| Formula | Space group | Case | Method | Remark | Result | measured |
|---|---|---|---|---|---|---|
| tetragonal MnLaSi | P4/nmm, tetragonal | (100)-oriented surface, 8.0 Å film | rVV10 | - | electron work function 3.18 eV | MnLaSi (P4/nmm): work function 3.2 eV |
| orthorhombic Ir2TaZrSi2 | Pmn21, orthorhombic | (100)-oriented surface, 7.8 Å film | DFT-r2SCAN | - | surface energy σ 2.79 J m⁻² | - |
| monoclinic IrTi3Si4 | Pm, monoclinic | gallium-for-silicon substitution (site 1 of 4), 25% Ga | DFT-PBEsol | doubtful: the average over energy may be far from the value at the Fermi level itself, and can even change the other way | mean density of states in a window of roughly ±0.4 eV centred on E_F 0.527 states/eV per atom | - |
| rhombohedral Sn2Rb2O3 | R-3m, rhombohedral | barium-for-rubidium substitution (site 1 of 2), 1 in 8 | rSCAN | doubtful | net magnetic moment of the simulation cell (spin only) 0.155 μB; largest atomic spin magnetic moment 0.004 μB | - |
| orthorhombic AlTi | Pmmm, orthorhombic | (110)-oriented surface, 9.5 Å film | DFT (LDA) | - | mean density of states in a window of roughly ±0.2 eV centred on E_F 1.148 states/eV per atom | - |
| BiSbTe3 | - | neutral tellurium-site vacancy (next to 1 Bi and 2 Sb) in a sheet, 20-atom cell | DFT-HSE06 | - | calculated maximum gap around the Fermi energy 0.560 eV; calculated energy of the lowest unoccupied state relative to the highest occupied state 0.406 eV | - |
| In2S3 | R-3c | (10-11) surface, 8.2 Å film | PET-MAD-S 1.6 (machine-learned potential) | - | surface energy σ 0.13 J m⁻² | - |
| hexagonal Bi2Tl | P6/mmm, hexagonal | - | DFT-PBEsol | - | mean density of states in a window of roughly ±0.2 eV centred on E_F 0.491 states/eV per atom; average Fermi velocity 10.22 10⁵ m/s | - |
| C54 TiGe2 | Fddd, orthorhombic | (001)-oriented surface, 8.8 Å film | DFT-PBE | - | surface energy σ 1.52 J m⁻² | - |
| monoclinic NiPtGeSi | P21/m, monoclinic | (010)-oriented surface, 7.2 Å film | DFT-PBE | - | mean density of states in a window of roughly ±0.2 eV centred on E_F 0.557 states/eV per atom | - |
| B4N3P | Cm | Si substituting for N (site 2 of 3), 1 in 15 | LAK | doubtful: it includes the strain energy of another functional's geometry | energy of substitution 6.94 eV | - |
| orthorhombic ordered FeSe0.5Te0.5 | Pmmn, orthorhombic | (100)-oriented surface, 7.8 Å film | DFT-PBE | - | electron work function 4.43 eV | - |
| hcp Pd | - | (10-10)-oriented surface, 7.1 Å film | PET-OMat-S (machine-learned potential) | - | surface energy σ 1.27 J m⁻² | Pd (fcc, Fm-3m): mean surface energy 2.1 J/m² |
| rhombohedral ordered Cd0.5Zn0.5O | R3m, rhombohedral | silver-for-cadmium substitution, 1 in 7 | DFT-PBE | - | net magnetic moment of the simulation cell (spin only) 1.073 μB; largest atomic spin magnetic moment 0.267 μB | - |
| hexagonal CrMoS4 | P-6m2, hexagonal | neutral sulfur-site vacancy (next to 3 Cr), 24-atom cell | rev-vdW-DF2+U | - | net magnetic moment of the simulation cell (spin only) 10.01 μB; largest atomic spin magnetic moment 3.035 μB | - |
| rutile SnO2 | P42/mnm | (001) surface, 6.4 Å film | HSE06@PBE | - | IP 8.35 eV | SnO2 (P42/mnm): ionisation energy 7.9 eV (valence band maximum relative to vacuum) |
| rhombohedral In7PAs6 | R3, rhombohedral | zinc-for-indium substitution (site 1 of 3), 1 in 14 | DFT (LDA) | doubtful: it includes the strain energy of another functional's geometry | energy of substitution 0.74 eV | - |
| IrO2 | P42/mnm | - | optB88-vdW | - | average volume per atom 10.9 Å3/atom | volume 10.68 Å³/atom (diffraction) |
| cubic ordered Mg0.5Zn0.5Al2O4 | F-43m, cubic | - | DFT-r2SCAN | doubtful: it includes the strain energy of another functional's geometry | formation energy per atom -3.13 eV atom⁻¹ | - |
| trigonal Ga3PAsSb | P3m1, trigonal | tellurium-for-antimony substitution, 11.1% Te | DFT-PBEsol | - | unit cell dimension a 4.062 Å; unit-cell parameter c 9.995 Å; avg. dopant–NN distance (4 neighbors) 2.673 Å; relative change in mean atomic volume 0.531 % | - |
| orthorhombic ordered W0.5Mo0.5O3 | Amm2, orthorhombic | neutral fluorine interstitial, 32-atom cell | PW91 | - | net magnetic moment of the simulation cell (spin only) 1 μB; largest atomic spin magnetic moment 0.323 μB | - |
| CdZnCl2Br2 | Cm | sheet, 2 layers | PBE0@PBE | - | IP 8.42 eV | - |
| trigonal Sn4CuPd3 | P-3m1, trigonal | - | optB88-vdW | doubtful: it includes the strain energy of another functional's geometry | formation energy per atom -0.30 eV atom⁻¹ | - |
| orthorhombic NiTiGe | Pnma, orthorhombic | (100)-oriented surface, 12.4 Å film | PW91 | - | electron work function 2.98 eV | - |